Computed values

PBE gives SrPbTi2O6 (Fm-3m) (+0.75% uniaxial deformation along [111]) (remark: doubtful) an electron effective mass m* of 0.63 m_0.
EAM (force field) predicts that Co2Cu3 (R-3m) (-1.5% biaxial strain in the (0001) plane) has a strain energy of 5.226 meV atom⁻¹ and a mean in-plane stress σ∥ (positive = tensile) of -5.087 GPa.
PBE predicts that orthorhombic Ti3Sn (under biaxial strain of +2% in the (010) plane) has a volume of 18.2 Å3/atom.
GFN1-xTB (tight binding) predicts that gray tin (Sn) (+0.8% uniaxial deformation along [001]) has a lowest ω_opt(Γ) (< 0 if imaginary) of 213.5 cm-1.
PBE+U predicts that double perovskite Ba2FeMoO6 (Fm-3m) has a volume of 13.4 Å3/atom. In experiments on it, the volume is 13.13 Å³/atom (diffraction).
PBEsol predicts that Ti2CSi (Pmm2) (under biaxial strain of +1.6% in the (001) plane) has a density of states N(E) averaged over approximately EF ± 0.2 eV of 0.581 states/eV per atom, an avg. Fermi velocity vF of 2.292 10⁵ m/s, a strain energy of 5.504 meV atom⁻¹ and a mean in-plane stress σ∥ (positive = tensile) of 4.784 GPa.
PBE predicts that HgPbSSe (R3m) has a heat of formation of -0.25 eV/atom.
HSE06@PBE gives PbF2 (Fm-3m) (under biaxial strain of +1.2% in the (001) plane) a calculated direct gap Eg,dir of 5.864 eV. In experiments on unstrained PbF2 (cubic, Fm-3m), the band gap is 5.0 eV.
PBE predicts that SrGaNO2 (P4/mmm) has a density of 5.321 g/cc, a mean NN distance of 2.144 Å, a lattice parameter along the a axis of 4.048 Å, a length of lattice vector c of 3.873 Å and a ⟨dNN⟩ (Ga site, 6-fold coordination) of 1.995 Å.
PBE predicts that Sn4Se5S3 (Cm) (+0.5% uniaxial deformation along [100]) has a strain energy of 0.117 meV atom⁻¹ and a σ (uniaxial, tension positive) of 0.279 GPa.
r2SCAN+D3(BJ) gives rock-salt MgO a heat of formation of -3.04 eV/atom. Measurements on it find a formation enthalpy of -600 kJ/mol, or -3.11 eV/atom (powder, tabulated experimental enthalpy).
PBE+D3(BJ) predicts that Cd2Zn2S3Se (P3m1) (uniaxial strain ∥ [1-100]: +3.6%, transverse dimensions constant) has an electron effective mass m* of 0.13 m_0.
PBE gives PbSb2O6-type CaSb2O6 (P-31m) an electron effective mass m* of 0.41 m_0.
PET-MAD-S 1.6 (machine-learned potential) gives wurtzite SiGe (P63mc) a volume of 21.4 Å3/atom.
LDA gives SrCa2F6 (I4/mmm) (under biaxial strain of +2% in the (001) plane) a mh* (harmonic average over directions) of 1.820 m_0, a strain energy of 6.094 meV atom⁻¹ and a mean in-plane stress σ∥ (positive = tensile) of 3.546 GPa.
PBE gives CrRuCN (R3m) a net magnetization of 0.35 Bohr magnetons per atom.
PBE predicts that vacancy-ordered double perovskite Rb2TeBr6 (Fm-3m) has a mean electronic dielectric constant ε∞ of 3.757, a polarization-averaged long-wavelength refractive index of 1.938 and a birefringence (ne − no) of 0.000.
PBEsol+SOC gives TiTaGe2 (Pmm2) (under biaxial strain of +3.6% in the (001) plane) a calculated band gap of 0.00 eV.
WC gives cubic perovskite CsCdF3 (Pm-3m) (-2% biaxial strain in the (001) plane) a calculated band gap of 3.18 eV.
PBEsol predicts that CuCNTe (R3m) has a mh* (harmonic average over directions) of 0.316 m_0, a modulus of rigidity (Hill average) of 14.13 GPa, an E_VRH of 38.16 GPa, an elastic stiffness coefficient c11 of 52.20 GPa and an elastic stiffness coefficient c12 of 27.90 GPa.
PBE gives AlBN2 (P3m1) an ε(0) of 10.7.
LAK predicts that In6GaAs7 (R3m) has a volume of 29.1 Å3/atom.
HSE06@PBE predicts that AgIO3 (P63) has a calculated band gap of 3.53 eV. In the lab, AgIO3 (Pca21) shows a band gap of 3.4 eV (approximate value).
PBEsol gives MnRh (Pm-3m) a density of states N(E) averaged over approximately EF ± 0.2 eV of 0.771 states/eV per atom, a spin polarization near the Fermi level of 75.87 % and a maximum spin magnetic moment on a single atom of 3.311 Bohr magnetons. In the lab, MnRh (tetragonal CuAu (L1_0) type, P4/mmm) shows an ordered moment of 2.3 μB (for Mn, 77 K, neutron diffraction).